Calculated properties

According to r²SCAN, TiAlGe (Cmcm) has a compression modulus of 118 GPa.
According to r²SCAN, orthorhombic Ru3Ir2ZnSi4 (P2_12_12_1) has a total magnetic moment per atom of 0.00 μB per atom.
Experimentally, MoTe2 (P21/m) has a formation enthalpy of -84 kJ/mol (powder, 298.15 K, quoted from O'Hare and Hope). At the vdW-DF-cx level, 2H-MoTe2 (P63/mmc) shows an enthalpy of formation of -0.27 eV per atom.
At the r²SCAN level, ScCu3 (Pmmn) shows a total magnetic moment per atom of 0.00 μB per atom.
At the r²SCAN level, triclinic Li8Sr8Mg2Ga8Al13SiN31 (P1) shows an enthalpy of formation of -1.08 eV per atom.
At the r²SCAN level, tetragonal AlGe3V8O16 (P-4m2) shows an atomic volume of 10.4 Å³ per atom.
At the r²SCAN+rVV10 level, Cu2CdSnTe2S2 (Fmm2) shows a compression modulus of 61 GPa.
According to GW (G0W0 from r²SCAN), rhombohedral ScO(OH) (R-3m) has a computed bandgap of 6.89 eV.
According to r²SCAN, orthorhombic As4O6 (Cmcm) has a high-frequency dielectric constant ε∞ (r2SCAN) of 2.57.
According to r²SCAN, monoclinic K16Mo7O29 (Pm) has an atomic volume of 19.3 Å³ per atom.
At the r²SCAN level, triclinic GaNb2O5 (P-1) shows an enthalpy of formation of -2.39 eV per atom.
At the r²SCAN level, orthorhombic Pt8Al (Cmmm) shows a ρ_calc of 19.46 g/cm^3, an energy above the convex hull of competing phases of 21 meV atom⁻¹, an E_coh of 5.75 eV per atom and a DOS(EF) of 1.14 per eV per atom.
At the r²SCAN level, monoclinic Zr3O3N2 (Cm) shows a computed direct band gap of 3.32 eV.
Measurements on BiTaO4 (P-1) find a band gap of 2.77 eV (powder, UV-visible diffuse reflectance). According to HSE06 with spin-orbit coupling, orthorhombic BiTaO4 (Pnna) has a computed bandgap of 4.18 eV.
According to r²SCAN+U, orthorhombic PtTi2O6 (Pnma) has a ρ_calc of 6.17 g/cm^3.
According to r²SCAN, Lu4Rh7Ge6 (Im-3m) has a shear modulus of elasticity of 90 GPa and a Young's modulus of 226 GPa.
At the r²SCAN level, a (001)-oriented tetragonal SrLaAlTiO6 surface (P4mm) (remark: may be polar) shows a surface formation energy of 1.56 J m-2.
At the r²SCANh level, orthorhombic BaSrCeO4 (Pnma) shows a computed direct band gap of 3.05 eV, a ρ_calc of 5.92 g/cm^3 and an energy above the convex hull of competing phases of 53 meV atom⁻¹.
According to r²SCAN+rVV10, a neutral vacant Mg site (VMg) in monoclinic Bi4Mg3Te9 (C2/m) (Mg-rich chemical potentials) has a ΔEf of 2.08 eV.
According to r²SCAN, triclinic Rb4PbO4 (P-1) has a shear modulus of elasticity of 12 GPa and a Young's modulus of 32 GPa.
At the a learned potential, in random cells that it relaxed and DFT didn't level, NaBaZrSbO6 (P4/nmm) (pair: Ba Na) shows a MLFF-predicted energy of ordering for MLFF-relaxed structures not relaxed in DFT of 4 meV atom⁻¹.
At the the study of doping limits (r²SCAN, against HSE06's band edges) level, rhombohedral ZnGa4As4S (R3m) shows an n-type dopability limit below the conduction-band minimum (CBM) of 0.38 eV, a p-type Fermi-level pinning energy above the valence-band maximum of -0.38 eV and a lower of the n-type and p-type doping limits of -0.38 eV.
According to PBEsol, at the ground state's structure, monoclinic Cs3YI6 (P2_1/c) has an estimated EC − E_5d(Ce³⁺) of 1.01 eV.
According to r²SCAN, LaGd (P63/mmc) has a compression modulus of 28 GPa.